First-principles data

SrRhO6I [P312, no. 149] / DD-RSH-CAM / calculated electronic band gap 5.25 eV
TaNb4CN4 [P3m1, no. 156] / HISS / calculated electronic band gap 0.00 eV
Cr3Si-type Nb3Si, +0.5% [110] uniaxial strain / WC / calculated electronic band gap 0.00 eV; vs measured: unstrained Nb3Si (Pm-3n): band gap = 0 eV (a metal, no gap)
ErAu5 [F-43m] / HSEsol / calculated electronic band gap 0.00 eV
ordered In0.5Al0.5Te [C2/m, no. 12] / r²SCAN / calculated electronic band gap 0.00 eV
ordered Mg0.2Cd0.8S [R3m, no. 160], (11-20)-plane biaxial strain: -2.4% / optB88-vdW / calculated electronic band gap 1.23 eV
TaW2Ge6 [C222, no. 21] / HSE06 / calculated electronic band gap 0.00 eV
Li2BaTe2 [P-3m1] / PBE0 / calculated electronic band gap 3.40 eV
Hf2ZrRuN4 [P4mm, no. 99] / r²SCAN / calculated electronic band gap 0.00 eV
KAuBr2 [R-3m, no. 166] / HSE06 / calculated electronic band gap 4.43 eV
SiTe2 (silicon ditelluride) [I-42d, no. 122] / HSE06 / calculated electronic band gap 1.75 eV
Na2S5 (sodium pentasulfide) [C2/m, no. 12] / HSE06 / calculated electronic band gap 1.98 eV
KNaIn2I2Br2 [P2/m, no. 10] / SCAN / calculated electronic band gap 2.81 eV
CuHg2AlS4 [I-42m, no. 121], at the lattice parameters of CuHg2AlSe4 / HSE06 / calculated electronic band gap 1.05 eV
H2HgNCl [Pmma, no. 51], -0.5% [010] uniaxial strain / HSE06+D3 / calculated electronic band gap 3.88 eV
alpha-zinc pyrovanadate [C2/c, no. 15] / HSE06 / calculated electronic band gap 4.04 eV
PdSeO4 [C2/c], +2.4% uniaxial strain along [100] / HSE06 / calculated electronic band gap 3.34 eV
Ga3NSb2 [Pmm2, no. 25], at the lattice parameters of Ga3NAs2 / LAK / calculated electronic band gap 0.00 eV
Hg2AsI2 [P-1], at 8 GPa / M05 / calculated electronic band gap 2.05 eV
HfZr2Ti3Nb3Pd3 [Cmm2, no. 35] / HSE06 / calculated electronic band gap 0.00 eV
Cs2MnI5Br [I4mm, no. 107] / r²SCAN / calculated electronic band gap 0.00 eV
Ga2Al4PNAs4 [Cm, no. 8] / HSE06 / calculated electronic band gap 1.07 eV
Sr2OsRuFe2Si4 [C222, no. 21] / HSE06 (remark: not the ground state) / calculated electronic band gap 0.00 eV
Li2ThSnSe4 [P2/m, no. 10], (001)-plane biaxial strain: -1% / DD-r2SCANH / calculated electronic band gap 1.53 eV
Zr3MoAu2 [P4/mmm, no. 123] / mBEEF / calculated electronic band gap 0.00 eV
Cu3Au-type Ni3Sn / OFR2 / calculated electronic band gap 0.00 eV; vs measured: Ni3Sn (P63/mmc): band gap = 0 eV (a metal, no gap)
rhombohedral lanthanum gallate [R-3c, no. 167] / HSE06 / calculated electronic band gap 5.45 eV; vs measured: LaGaO3 (orthorhombic perovskite, Pnma): band gap = 4.4 eV
Mo2CuNi [Pmm2, no. 25] / HSE06 / calculated electronic band gap 0.00 eV
In3Al5P6As2 [R3m, no. 160], at the lattice parameters of In3Al5P6Sb2 / HSE06 / calculated electronic band gap 1.41 eV
ordered In0.5Ga0.5As [R3m, no. 160] / rev-vdW-DF2 / calculated electronic band gap 0.00 eV; vs measured: In0.5Ga0.5As (alloy, F-43m): band gap = 0.81 eV
Fr2Na3Br4Cl [C2/m, no. 12] / r²SCAN / calculated electronic band gap 4.49 eV
Sn4CdSeTe4 [R3m, no. 160] / r2SCAN+rVV10 / calculated electronic band gap 0.00 eV